Computed values

When ZnTe (at 1 GPa) is calculated with WC, the electron band mass is 0.09 mₑ. Experimentally, ZnTe (F-43m) at ambient pressure has an electron mass of 0.12 m_e (average weighted mass). When In3AlAs4 in P-4m2 (constrained to the In3AlP4 lattice) is calculated with DFT-PBE, the calculated Eg is 0.59 eV. We ran DFT-PBEsol on InP (+2% (111) biaxial strain, out-of-plane dimension fixed) (remark: doubtful: the gap is so narrow that the bands may be inverted) and found that its electron band mass is 0.03 mₑ. When unstrained InP (F-43m) is measured, the electron mass is 0.077 m_e (conductivity). When RuPtAgGa in F-43m is calculated with DFT-PBEsol, the frequency of the lowest Γ-point optical mode (negative values denote imaginary frequencies) is 128.5 cm⁻¹, the λ is 0.402 and the electronic mean free path at room temperature is 4.534 nm. We ran DFT-r2SCAN on TaWN2 in Imm2 and found that its D(E) averaged from about 0.2 eV below to about 0.2 eV above EF is 0.337 states/eV per atom and its avg. Fermi velocity vF is 5.536 10⁵ m/s. We ran DFT-PBEsol on CdSe in Fm-3m and found that its average volume per atom is 22.4 Å3/atom. Measurements on CdSe (P63mc) find a volume of 28.05 Å³/atom (diffraction). When NiAs-type ScTe is calculated with PW91, the C13 is 58.83 GPa, the C33 is 101.5 GPa, the C44 is 59.41 GPa, the Poisson's ratio (Voigt–Reuss–Hill average) is 0.278, the polycrystalline P-wave velocity is 4.393 km s⁻¹ and the S-wave velocity of the polycrystalline material is 2.436 km s⁻¹. We ran DFT-PBE on B1 LiCl (at 5 GPa) and found that its calculated minimum direct band gap is 7.008 eV. Measurements on LiCl (rock salt, Fm-3m) at ambient pressure find a band gap of 9.4 eV (mostly low-temperature values). When zinc-blende BeSe in F-43m is calculated with GW (G₀W₀@PBE), the calculated Eg is 3.75 eV. Experiment gives BeSe (F-43m) a band gap of 4.2 eV. When fluorite-type VH2 (-1% (001) biaxial strain) is calculated with DFT-r2SCAN, the product of resistivity and electron mean free path in the ab plane is 7.276 10⁻¹⁶ Ω m², the ρλ along the c-axis is 6.623 10⁻¹⁶ Ω m², the E_strain is 1.328 meV/atom and the direction-averaged in-plane stress σip (positive for tension) is -3.504 GPa. We ran revTPSS on half-Heusler MgAgSb and found that its calculated Eg is 0.00 eV. When MgAgSb (I-4c2) is measured, the band gap is 0.16 eV (estimate from experiment). When breithauptite (NiSb) in P63/mmc is calculated with DFT-r2SCAN, the calculated Eg is 0.00 eV.